Simulation summary

Within DFT-r2SCAN, ordered Ba₀.₂₅Sr₀.₇₅NiSi (space group I4mm, No. 107) (biaxially strained by +2.25% in the (100) plane, cell otherwise fixed) is found to have an average nearest-neighbour interatomic distance of 2.611 Å, a shortest center-to-vertex distance in the Ni coordination polyhedron of 2.282 Å and a longest Ni–X distance (X = first-shell neighbor) of 2.295 Å.
Within DFT-PBEsol, Y₃Cu₃SiGe₂ (space group P6̄2m, No. 189) is found to have an elastic constant C33 of 194.5 GPa, an elastic constant C44 of 86.86 GPa, a ν_VRH of 0.249, a polycrystalline longitudinal sound velocity of 5.317 km/s, a transverse elastic wave velocity in the polycrystal of 3.074 km/s and a θD from elastic constants of 389.2 K.
Within DFT-r2SCAN, CaMgAsN₃ (space group P2₁, No. 4) is found to have a mh* (harmonic average over directions) of 2.041 mₑ, a highest Γ-point phonon frequency of the simulation cell of 840.7 1/cm and an alloy formation enthalpy from the Cmc21 parent compounds Mg₂AsN₃ and Ca₂AsN₃ of -1.718 meV/atom.
Within PET-OMat-S (machine-learned potential), Rb₂PtSe₂ (space group Immm, No. 71) (+3.6% isotropic strain within the (100) plane) (remark: without LO-TO splitting) is found to have a top zone-centre optical mode of 200 1/cm.
CaRuZn (space group Imma, No. 74) was studied in N12, where its V/N equals 17.8 Å^3/atom.
GaBNAs (space group P3m1) was studied in BEEF-vdW, where its V/N equals 13.2 Å^3/atom.
Within HISS, ordered NiAl₁.₅In₀.₅ (space group Pn3̄m, No. 224) is found to have a V/N of 16.0 Å^3/atom.
Pb₂Sb₂O₇ (space group Imma, No. 74) was studied in DFT (LDA), where its electron band mass equals 0.75 mₑ.
Within DFT-PBEsol, antiperovskite Co₄N (+0.8% isotropic strain within the (001) plane) is found to have a D(E) averaged from about 0.2 eV below to about 0.2 eV above EF of 1.329 states/eV per atom, a degree of spin polarisation around EF of -79.40 %, a maximum local spin moment of 1.932 Bohr magnetons, an energy relative to the unstrained structure of 1.981 meV/atom and a mean biaxial stress (tension positive) of 3.920 GPa. In experiments on Co4N (Pm-3m), the ordered moment is 1.48 μB (film, for Co, 300 K, XMCD).
Within DFT (LDA), K₂PtP₂ (space group Cmcm, No. 63) is found to have a V/N of 24.1 Å^3/atom.
Within r2SCAN+D4, SrCaBiSbO₆ (space group R3, No. 146) is found to have a V/N of 14.3 Å^3/atom.
Within DFT-HSE06, ScLaPt₂Al₂ (space group P3̄m1, No. 164) (at 4 gigapascals) is found to have a V/N of 19.4 Å^3/atom.
Within vdW-DF-cx, ZnCd₂C₃N₆ (space group C2/m, No. 12) (remark: doubtful) is found to have a mh* (harmonic average over directions) of 0.862 mₑ.
Within DFT (LDA), Ga2Al2As3Sb (space group Cmm2) is found to have an electron band mass of 0.06 mₑ.
ordered GaAs₀.₂₅Sb₀.₇₅ (space group Amm2, No. 38) was studied in PET-MAD-S 1.6 (machine-learned potential), where its average lattice thermal conductivity at 300 K equals 22.12 W m-1 K-1 and its direction-averaged lattice contribution to the thermal conductivity at 300 K with every element isotopically pure equals 22.51 W m-1 K-1. As measured, GaAs0.25Sb0.75 (alloy, F-43m) has a thermal conductivity of 0.058 W/(cm K) (ceramic, 300 K, total, hot pressed).
Within DFT-HSE06, ordered Al₀.₆Ga₀.₄P₀.₂As₀.₈ (space group Imm2, No. 44) (remark: doubtful) is found to have an electron band mass of 0.34 mₑ.